vdW-DF-C09 gives ordered W0.5Mo0.5O3 (Amm2) a volume of 14.0 Å³/atom.
DFT (PBE) predicts that Au (gold) (at 16 GPa) has a volume of 16.4 Å³/atom. When Au (Fm-3m) at ambient pressure is measured, the volume is 16.96 Å³/atom (diffraction).
DFT (PBE) predicts that AgLiCl2 (R-3m) has a volume of 19.8 Å³/atom.
DFT (r2SCAN) gives In2Ga4As5Sb (P3m1) (uniaxial strain ε = +1% along [11-20]) a volume of 25.8 Å³/atom.
PBE+U gives SrCr2O5 (C2/m) a volume of 12.2 Å³/atom.
PET-MAD-S 1.6 (machine-learned potential) gives Ga2In3As5 (R3m) a volume of 26.2 Å³/atom.
DFT (PBEsol) gives Zr2N (P4_2/mnm) (uniaxial strain ε = +2.4% along [001]) a volume of 15.9 Å³/atom.
DFT-LDA gives GaB2N2As (P3m1) (at 2.5 GPa) a volume of 10.0 Å³/atom.
DFT (PBE) predicts that VNi5Cd2C2 (P4/mbm) has a volume of 11.8 Å³/atom.
DFT (PBEsol) gives PtCu3 (P-6m2) a volume of 12.5 Å³/atom.
DFT (PBEsol) gives Co2Ni3Cu3 (P4mm) (+2% biaxial strain in the (110) plane) a volume of 10.8 Å³/atom.
r²SCAN+D3(BJ) gives cubic magnesium germanide a volume of 21.0 Å³/atom.